Within DFT-LDA, InI [Pm-3m] is found to have an incompressibility of 28 GPa.

Within optB86b-vdW, fcc Pt is found to have an incompressibility of 268 GPa. When it is measured, the bulk modulus is 279 GPa.

2H-GaAs was studied in GFN1-xTB (tight binding), where its incompressibility equals 54 GPa. As measured, GaAs (cubic, F-43m) has a bulk modulus of 75 GPa.

Mg₂SnSiSb₄ [I4̄, tetragonal] was studied in SevenNet-0 (machine-learned potential), where its incompressibility equals 40 GPa.

Within MACE-MPA-0+D3(BJ) (machine-learned potential), TlPbI₃ [Pm3̄m, cubic] is found to have an incompressibility of 21 GPa.

WMo₃N₄ [P6̄m2, hexagonal] was studied in DFT-LDA, where its incompressibility equals 403 GPa.

beta-Sn₃N₄ was studied in GGA-PBEsol, where its incompressibility equals 114 GPa. When Sn3N4 (Fd-3m) is measured, the bulk modulus is 158 GPa (powder, high-pressure X-ray diffraction in argon).

Within PET-OMAD-S (machine-learned potential), MgGeSi [R3m, rhombohedral] is found to have an incompressibility of 60 GPa.